Calculated properties

MoO3-II by the RPA on parting layers (on PBEsol's orbitals, with r2SCAN+rVV10's spacing and relaxation) → exfoliation energy in the random phase approximation 20.7 meV Å⁻²
Mg8Ag21Be3 [R3m], (02-21) surface by RPBE → RPBE adsorption energy of Cl -1.22 eV, OH adsorption energy (RPBE) -1.48 eV, relative adsorption energy E_ad(Cl) − E_ad(OH) at the RPBE level 0.26 eV
Ag2Nb3O7F3 [Cc] by HSE06 → calculated direct band gap 3.20 eV, calculated electronic band gap E_g with SOC included 3.04 eV
MgSr2Sb2 [P42/mcm] by r2SCAN+rVV10 → V/N 33.2 Å3/atom
NaYZnS3O12 [R3c] by an estimate of Ce³⁺'s light (PBEsol ΔSCF and a learned potential's force constants) → predicted Stokes shift ΔS of the Ce³⁺ activator 0.24 eV, estimated spectral width of each of the two luminescence bands of trivalent cerium at room temperature 199 meV
Ti3AuCl5 [Cm] by rev-vdW-DF2 → D_calc 5.06 g cm⁻³, ΔE vs. competing phases 163 meV atom⁻¹
Ni13Fe2O16 [C2/m] by HSE06 → calculated energy gap 2.61 eV
CdLiNaSiSe4 [Pc] by HSE06+D3 → magnetization M 0.00 Bohr magnetons per atom
Ga4YCa (0001) surface [P6/mmm] by r²SCAN (remark: on the Ca side of (0001), next to Ca and Ga) → r²SCAN barrier height E_b for dissociative chemisorption of gaseous N2 0.46 eV, r2SCAN E_act for N2_ads dissociation 1.51 eV, N2 dissociation TS energy (r2SCAN) 0.46 eV, r2SCAN dissociative adsorption energy of N2 (adjacent fragments) -1.19 eV
Mo8IrIn15O48 [Fmm2] by r2SCANh → magnetization M 0.00 Bohr magnetons per atom
ZnNi2Sc3 [Fd-3m] by r²SCAN → bulk modulus B_0 102 GPa
Pb2Si15O32 [P1] by r²SCAN → D_calc 2.92 g cm⁻³, ΔE vs. competing phases 41 meV atom⁻¹, cohesive energy (E_coh) 6.25 eV per atom